MACE-MPA-0 (machine-learned potential) gives the zinc indium antimonide Zn₂InSb₂ (I4/mmm) a ΔE (vs. P3̄m1 phase) of 51.90 meV atom⁻¹. PBEsol predicts that the lithium copper chromium telluride Li₂Cu₂CrTe₄ (C2/m) has a DOS near EF (about ±0.2 eV) of 0.337 states/eV per atom, a spin polarisation in the vicinity of the Fermi level of 22.42 % and a largest atomic spin magnetic moment of 3.008 μ_B. M08-HX predicts that the strontium niobium nitride Sr₂NbN₃ (C2/c) (-1% biaxial strain parallel to (001)) has a theoretical minimum vertical band gap of 5.737 eV. r2SCAN predicts that TiMoAs (P-62m) has an E_f of -0.7 eV per atom. WC predicts that a two-dimensional crystal of BiOI has an electron effective mass m* of 0.18 mₑ. HSE06 predicts that MgPb5Se6 (R32) has a theoretical energy gap of 1.4 eV. HSE06 predicts that the beryllium oxide BeO₂ (Pa3̄) has an E_f of -1.4 eV per atom. r2SCAN predicts that Sr₃B₂O₆ (R3̄c) has a volume of 14 Å³ per atom. When it is measured, the volume is 13.48 Å³/atom (diffraction). PBEsol predicts that intermetallic Cr₄Mo₃ (C2/m) (ε_biax = +2.25% in the (001) plane, all other strains zero) has a reflectance R at λ = 589 nm of 62.19 %, a n(589 nm) of 3.696, an optical constant k at λ = 589 nm of 4.129, a n(193 nm) of 0.760 and an optical constant k at λ = 193 nm of 2.512. r²SCAN+D3(BJ) gives Sb₂PTe₃ (Cm) (+1% axial strain in the [001] direction) (remark: doubtful: the cells may differ in a second way, such as a distortion that only some of them made, so their differences needn't come from the stated change) a ΔE vs. the undeformed cell of -1.142 meV atom⁻¹ and a longitudinal stress in uniaxial tension (+) or compression (−) of 0.444 GPa. PET-OMat-S (machine-learned potential) predicts that HfV3Mg2C2 (P3m1) has an E_f of -0.3 eV per atom. r²SCAN+D3(BJ) gives C4H10F4SiS2 (P21/c) a volume of 10 Å³ per atom. HSE06 gives ordered Cs₀.₅Li₁.₅S (P4̄m2) an electron effective mass m* of 0.40 mₑ. PBEsol gives Cu3Au-type PdCu₃ (+1% axial strain in the [001] direction) a DOS near EF (about ±0.2 eV) of 0.384 states/eV per atom, a mean magnitude of the group velocity on the Fermi surface of 6.894 10⁵ m/s, a ΔE vs. the undeformed cell of 0.375 meV atom⁻¹ and a longitudinal stress in uniaxial tension (+) or compression (−) of 1.065 GPa. r2SCAN predicts that the beryllium iron silicide BeFe₂Si (P4/mmm) has a polycrystalline transverse sound velocity of 4.344 km/s and a Debye temperature derived from elastic moduli of 679.5 K. PBEsol+DMFT gives the titanium chromium aluminum carbide TiCr₂AlC₂ (P6₃/mmc) a largest long-lived d-shell local moment in the paramagnetic state of 0.565 μ_B, a maximum short-time (τ = 0) d-shell moment of 1.984 μ_B and an effective mass enhancement of 1.542.